r2SCAN-L run on Y2Sc2O in P4/mmm, at 6 GPa finished: volume = 20 A^3/atom
HSE06 run on pyrite-type GeN2 in Pa-3 finished: calculated Eg^dir = 4.583 eV, median optical transition energy = 10.33 eV
SevenNet-0 (machine-learned potential) run on cubic TaSn₂AlO₆ in Fm3̄m, no. 225 finished: frequency of the lowest Γ-point optical mode (negative values denote imaginary frequencies) = -152.4 cm^-1
PET-MAD-S 1.6+D3(BJ) (machine-learned potential) run on orthorhombic CO₂ in Pnma, no. 62, P = 4 GPa finished: volume = 11 A^3/atom; vs measured: CO2 (Pa-3) at ambient pressure: volume 14.82 Å³/atom (150 K, diffraction)